Computed values

* Fe2CuY4O12 (No. 2): r²SCAN+U D_calc 5.49 g cm⁻³, ΔE vs. competing phases 67 meV atom⁻¹
* Pd3Rb2Se4 (No. 70): r²SCAN+rVV10 bulk elastic modulus 27 GPa
* ZnCdTi4 (No. 123): PBE mean atomic volume 17 Å^3/atom
* ZnCrF4 (P21/c): r²SCAN+U (remark: the magnetic order is undecided) total magnetic moment per atom 0.7 μB per atom
* Li6BN2H3 (No. 139): r²SCAN bulk elastic modulus 42 GPa
* Au2PdO4 (No. 71): r²SCAN+rVV10 bulk elastic modulus 105 GPa
* Zr2BaF10 (No. 14): PBE0 mean atomic volume 18 Å^3/atom [measured: Zr2BaF10 (C2/c): volume 14.96 Å³/atom (diffraction)]
* MnNiAc2O6 (No. 164): r²SCAN+U ΔH_f -2.8 eV per atom